At the r²SCAN+rVV10 shifted to the HSE06 gap level, AuAgBaGeSe₄ (space group C2, #5) shows a refractive index n along [010] at λ = 589 nm of 2.86, a refractive index at 589 nm at 23° to the c axis of 3.16 and a real part of the refractive index at 589 nm with the electric field 64° off the a axis of 3.20.

At the r²SCAN+rVV10 shifted to the HSE06 gap level, GeSi2H (space group P-3m1) shows a refractive index at 589 nm (E ⊥ c) of 3.45 and a RI at 589 nm (along c) of 2.98.

At the r²SCAN shifted to the HSE06 gap level, SrGeOSe2 (space group P212121) shows a refractive index na at 589 nm of 2.15, a refractive index n along [010] at λ = 589 nm of 2.35 and a RI at 589 nm (along c) of 2.29.

At the r²SCAN+rVV10 shifted to the HSE06 gap level, AcCa₂KTe₄ (space group P2/m, #10) shows a refractive index at 589 nm at 33° to the c axis of 2.63, a refractive index n along [010] at λ = 589 nm of 2.65 and a real part of the refractive index at 589 nm with the electric field 14° off the a axis of 2.73.

At the r²SCAN+U shifted to the HSE06 gap level, V₂FeBaNa₂O₈ (space group C2/m, #12) shows a refractive index at 589 nm at 27° to the c axis of 2.10, a refractive index n along [010] at λ = 589 nm of 2.10 and a real part of the refractive index at 589 nm with the electric field 27° off the a axis of 2.17.

According to r²SCAN+rVV10 shifted to the HSE06 gap, GaAgP₂Se₆ (space group Pbca, #61) has a refractive index na at 589 nm of 2.74, a refractive index n along [010] at λ = 589 nm of 3.04 and a RI at 589 nm (along c) of 2.83.

According to r²SCAN shifted to the HSE06 gap + SOC, BiSeO₃Cl (space group Pnma, #62) has a refractive index na at 589 nm of 2.11, a refractive index n along [010] at λ = 589 nm of 2.25 and a RI at 589 nm (along c) of 2.15.

Experimentally, Sc2O3 (Ia-3) has a refractive index of 1.994 (at 589 nm) and a refractive index of 1.9943 (single crystal, at 589.3 nm, small-prism refractometry). According to r²SCAN shifted to the HSE06 gap, Gd2S3-type Sc₂O₃ has a refractive index na at 589 nm of 2.18, a refractive index n along [010] at λ = 589 nm of 2.26 and a RI at 589 nm (along c) of 2.20.

At the r²SCAN+rVV10 shifted to the HSE06 gap level, YLa₃K₄S₈ (space group R-3m, #166) shows a refractive index at 589 nm (E ⊥ c) of 2.29 and a RI at 589 nm (along c) of 2.15.

According to r²SCAN+U shifted to the HSE06 gap, Li6NiCo(CO3)2(PO4)2 (space group Pm) has a refractive index n along [010] at λ = 589 nm of 1.60, a real part of the refractive index at 589 nm with the electric field 25° off the a axis of 1.66 and a refractive index at 589 nm at 19° to the c axis of 1.70.

At the r²SCAN shifted to the HSE06 gap + SOC level, Bi₂Ba₂Se₅ (space group P-3m1, #164) shows a refractive index at 589 nm (E ⊥ c) of 3.83 and a RI at 589 nm (along c) of 3.62.

At the r²SCAN+rVV10 shifted to the HSE06 gap level, ZrBaS₃ (space group P6₃/mmc, #194) shows a refractive index at 589 nm (E ⊥ c) of 2.53 and a RI at 589 nm (along c) of 1.83.